DFT results

Crystal & Symmetry & experiment & Method & Volume [Å³/atom] \\
\hline
Co1 O7 P2 Zn1 & P1 & Co1 O7 P2 Zn1 (P21/c): volume = 10.92 Å³/atom (294 K, diffraction) & r²SCAN & 10.8 \\